Calculated properties

We ran PBEsol on cubic Lu₆Bi₂O [Fm3̄m] and found that its volume per atom is 23.0 Å³ per atom.
When rhombohedral NaHF₂ (sodium hydrogen difluoride) [R3̄m] is calculated with LC-ωPBE, the volume per atom is 12.1 Å³ per atom. Measurements on it find a volume of 11.98 Å³/atom (diffraction).
When HfWO5 [Pm] is calculated with r2SCAN, the volume per atom is 12.8 Å³ per atom.
We ran r2SCAN+D3(BJ) on triclinic AlO₂ [P1̄] and found that its volume per atom is 11.2 Å³ per atom. In experiments on AlO2 (Pnma), the volume is 9.87 Å³/atom (diffraction).
We ran MACE-MPA-0 (machine-learned potential) on tetragonal NiSnN₂ [I4̄2d] and found that its volume per atom is 12.7 Å³ per atom.
We ran HSE06 on monoclinic ordered CsHgBrI₁.₅Cl₀.₅ [Pm] (-1.6% uniaxial deformation along [001]) (remark: doubtful: it relaxed to a cell whose proportions differ from the given one's by over 8%) and found that its volume per atom is 48.4 Å³ per atom.
We ran PBEsol on Mn3FeAl4 [P4/mmm] (-3% uniaxial strain along [001]) and found that its volume per atom is 12.1 Å³ per atom.
We ran r2SCAN on LaCuAg3Si2 [Amm2] and found that its volume per atom is 18.2 Å³ per atom.
We ran HISS on Ti3NO2 [P-3m1] and found that its volume per atom is 9.5 Å³ per atom.
We ran HSE06 on BaFe4O7 [P63/m] (+1.5% uniaxial strain along [1-100]) (remark: not the ground state) and found that its volume per atom is 13.5 Å³ per atom. In the lab, unstrained BaFe4O7 (P63/m) shows a volume of 13.27 Å³/atom (diffraction).
We ran r2SCAN on tetragonal ordered MgHf₀.₅Zr₀.₅RhGa [P4̄m2] (P4̄m2 chemical order, 100% hetero-pairs) and found that its volume per atom is 16.8 Å³ per atom.
When SrPtGe3 [I4mm] is calculated with LAK, the volume per atom is 21.2 Å³ per atom.
We ran LDA on Tl2O [R-3m] (+1.5% uniaxial strain along [11-20]) and found that its volume per atom is 21.6 Å³ per atom. As measured, unstrained Tl2O (R-3m) has a volume of 22.51 Å³/atom (diffraction).
We ran PBE on Er5Ni2Sb [I4/mcm] and found that its volume per atom is 23.6 Å³ per atom.
We ran PET-OMat-S (machine-learned potential) on Y2Ni4AlSi3 [P-4m2] (-0.8% biaxial strain in the (001) plane) and found that its volume per atom is 15.1 Å³ per atom.
When tetragonal CoCuSn [I4mm] (P = 8 GPa) is calculated with PBEsol, the volume per atom is 13.3 Å³ per atom.
When rhombohedral ordered In₀.₂₅Ga₀.₇₅S [R3m] is calculated with HSE06+D3, the volume per atom is 23.3 Å³ per atom.
When monoclinic BaTi₂O₅ (barium dititanate) [C2/m] (P = 4 GPa) is calculated with MACE-MPA-0 (machine-learned potential), the volume per atom is 12.8 Å³ per atom. As measured, BaTi2O5 (C2/m) at ambient pressure has a volume of 12.68 Å³/atom (diffraction).
When monoclinic C₂H₆Zn [P2₁/c] (P = 2 GPa) is calculated with LDA, the volume per atom is 7.6 Å³ per atom.
When Fe2CoPd3 [P2/m] is calculated with PET-OMat-S (machine-learned potential), the volume per atom is 13.7 Å³ per atom.
When Ni5GaP [P4/mmm] (+1% biaxial strain in the (100) plane) is calculated with r2SCAN, the volume per atom is 11.4 Å³ per atom.
We ran PET-OMat-S (machine-learned potential) on hexagonal U₂NiZnSn₂ [P6̄m2] and found that its volume per atom is 20.3 Å³ per atom.
When monoclinic C₇H₁₂Cl₆N₆O₆ [C2] (P = 2 GPa) is calculated with HSE06+D3(BJ), the volume per atom is 10.8 Å³ per atom. Measurements on C7H12Cl6N6O6 (C2) at ambient pressure find a volume of 12.30 Å³/atom (295 K, diffraction).
We ran TM on trigonal PtIr₂Si₂ [P3̄m1] and found that its volume per atom is 14.3 Å³ per atom.